DFT results

LDA gives ordered Ba0.5Ca0.5Si2 [#191] (1 + 1 superlattice) a volume of 21.3 Å³ per atom. PBEsol gives AlGaVZn [#119] (1 + 1 superlattice) a volume of 14.0 Å³ per atom. SevenNet-l3i5 (machine-learned potential) predicts that B2 PdSc has a volume of 18.3 Å³ per atom. As measured, it has a volume of 17.69 Å³/atom (diffraction). r2SCAN+D3(BJ) predicts that CdMgNSc [#13] (2 + 2 superlattice) has a volume of 17.6 Å³ per atom. CHGNet 0.3.0 (machine-learned potential) predicts that MoO4Sn [#109] has a volume of 12.4 Å³ per atom. HISS predicts that AuCuCoSn [Pmmm] has a volume of 14.6 Å³ per atom. HSE06 gives AgLi2Y [#216] a volume of 21.5 Å³ per atom. rev-vdW-DF2 predicts that SnTe2 [#164] has a volume of 31.3 Å³ per atom. PBEsol gives W2Pd4CdAu [R-3m] (2 + 2 superlattice) a volume of 15.5 Å³ per atom. HSE06 gives ordered Ba0.5Ca0.5Mg2Sb2 [#65] (1 + 1 superlattice) a volume of 29.4 Å³ per atom. HSE06 gives AgGa3P2Se2 [#115] a volume of 22.6 Å³ per atom. r2SCAN+D3(BJ) gives AuCuF2S2 [#10] (1 + 1 superlattice) a volume of 17.0 Å³ per atom. HSE06 predicts that delta1-MoN has a volume of 9.8 Å³ per atom. Experimentally, MoN (P63mc) has a volume of 10.01 Å³/atom (diffraction). HSE06 gives ordered Ca3Sn0.5Ge0.5O [#123] (1 + 1 superlattice) a volume of 21.8 Å³ per atom. PBEsol gives Nb5Pd [#123] a volume of 17.1 Å³ per atom. PET-OMat-S (machine-learned potential) predicts that CoGe4La2PdSi2 [#99] (1 + 1 superlattice) has a volume of 19.0 Å³ per atom. rigid-ion Morse (force field) gives SrLi2O2 [I41/amd] a volume of 13.9 Å³ per atom. PET-OMat-S (machine-learned potential) predicts that Co4IrPtTi2 [#123] (1 + 1 superlattice) has a volume of 12.6 Å³ per atom. r2SCAN+rVV10 gives GeIBr [P-3m1] (2 + 2 superlattice) a volume of 32.2 Å³ per atom. HSE06 gives CsFrH2Pt [#107] (1 + 1 superlattice) a volume of 27.7 Å³ per atom. PBEsol gives PbSnTi6 [#147] (3 + 3 superlattice) a volume of 17.6 Å³ per atom. r2SCAN+D3(BJ)-ATM predicts that ordered Cs0.5Rb0.5HTe [#11] (2 + 2 superlattice) has a volume of 36.5 Å³ per atom. HSE06 gives ordered TiNiSi0.5Ge0.5 [#11] (2 + 2 superlattice) a volume of 13.2 Å³ per atom. HSE06 gives CoPdSi2 [#31] (2 + 2 superlattice) a volume of 12.9 Å³ per atom.